skutterudite EuFe4Sb12, substitutional manganese on the iron site, substituted fraction x = 1/8; DFT (PBEsol) (remark: not the ground state); maximum site-projected spin moment 6.815 μB
Cd4MgTe6Zn [P3m1, no. 156], substitutional thallium on the cadmium site (site 3 of 4), substituted fraction x = 1/12; r2SCANh; maximum site-projected spin moment 0.170 μB
NiCN2 [Cmcm], P substituting for N, 1 in 16; vdW-DF2; maximum site-projected spin moment 1.193 μB
quadruple perovskite Al4Mn3O12Y; DFT (r2SCAN) (remark: not the ground state); maximum site-projected spin moment 3.477 μB; Poisson's ratio (Hill) 0.237; polycrystalline P-wave velocity 9.274 km s⁻¹; aggregate shear-wave velocity V_S 5.444 km s⁻¹; Debye temperature from elastic constants 857.4 K
NdTe, (001) film, about 10 Å thick; PBEsol+SOC; maximum site-projected spin moment 3.265 μB; largest single-atom μ_orb (magnitude) 2.868 μB
MnN2W [P6_3/mmc, no. 194]; HSEsol; maximum site-projected spin moment 4.062 μB
Cl6Cu2Mo [R3, no. 146]; HSE06+D3(BJ); maximum site-projected spin moment 1.593 μB
FeINaO6 [P312, no. 149]; LDA+U; maximum site-projected spin moment 2.014 μB
Bi2NiO6 [P4_2/mnm, no. 136]; hybrid DFT (HSE06) (remark: doubtful); maximum site-projected spin moment 1.625 μB
cubic indium germanate, substitutional calcium on the indium site, substituted fraction x = 1/8; hybrid DFT (HSE06) (remark: doubtful: the run may have ended in a false, metastable or unconverged electronic or spin state); maximum site-projected spin moment 0.117 μB
F6HfV [Fm-3m, no. 225]; SOGGA; maximum site-projected spin moment 2.631 μB
glaserite-type NaO8Rb3Ru2; N12; maximum site-projected spin moment 1.007 μB
RbCrSnSe4 [Pm]; r2SCAN+rVV10; maximum site-projected spin moment 3.031 μB
Sr2CoO2Br2 [I4/mmm]; HISS; maximum site-projected spin moment 2.660 μB
Ga3GdO6 [C2/m, no. 12]; hybrid DFT (HSE06); maximum site-projected spin moment 6.840 μB
As3Cd2SbSn2 [C2, no. 5], neutral tin on the antimony site, 32-atom supercell; HLE16; maximum site-projected spin moment 0.352 μB
LiNbO3-type nickel titanate; mTASK (remark: not the ground state); maximum site-projected spin moment 1.715 μB; vs observed: NiTiO3 (trigonal, R-3): ordered moment = 2.2 μB (for Ni, 4.2 K)
Ba6PtS5 [C2/m, no. 12], substitutional phosphorus on the sulfur site (site 3 of 3), substituted fraction x = 1/15; HSEsol (remark: doubtful: differences from other cells or methods may come from unequal k-meshes, smearings or other settings); maximum site-projected spin moment 0.319 μB
NbO4V [C2/m, no. 12], (001) face, d_slab = 12.5 Å; hybrid DFT (HSE06); maximum site-projected spin moment 1.607 μB
Cd2CuP2O8 [P-1]; rVV10+U+SOC; maximum site-projected spin moment 0.721 μB; largest single-atom μ_orb (magnitude) 0.098 μB
NbS2Se2Sn [P-3m1, no. 164], substitutional iron on the tin site, substituted fraction x = 1/4; HSEsol; maximum site-projected spin moment 1.244 μB
AgCl3Co [Cmc2_1, no. 36], 2D sheet, 1L; DFT (PBEsol) (remark: not the ground state); maximum site-projected spin moment 2.385 μB
Cr2Ga2Se5S [Cm]; optB88-vdW; maximum site-projected spin moment 2.954 μB
OPrSbZn [P4/nmm, no. 129]; PBEsol+SOC; maximum site-projected spin moment 1.874 μB; largest single-atom μ_orb (magnitude) 1.809 μB
BaBiO6Rh [P312, no. 149]; vdW-DF2; maximum site-projected spin moment 1.005 μB
kagome-staircase nickel orthovanadate; DFT-LDA; maximum site-projected spin moment 1.451 μB; vs observed: ordered moment = 2.4 μB (single crystal, for Ni, 0.1 K, single-crystal neutron diffraction)
silver carbonate (Ag2CO3) [P2_1/m, no. 11], substitutional ruthenium on the silver site, substituted fraction x = 1/12; DFT (r2SCAN) (remark: doubtful: differences from other cells or methods may come from unequal k-meshes, smearings or other settings); maximum site-projected spin moment 1.903 μB
Ba2CrFO3 [P4/nmm, no. 129]; HISS; maximum site-projected spin moment 2.520 μB
CaF8LiU [I-4, no. 82]; DFT (r2SCAN); maximum site-projected spin moment 1.009 μB
Mg2VI6 [C2/m], sheet, 1 layer; EV93; maximum site-projected spin moment 2.640 μB
Ag2Cu4Ni [I4mm, no. 107], (100) face, d_slab = 4.1 Å; DFT (r2SCAN); maximum site-projected spin moment 0.904 μB
HoKS2 [R-3m, no. 166], (11-20) face, d_slab = 8.0 Å; DFT (PBEsol) (remark: not the ground state); maximum site-projected spin moment 3.793 μB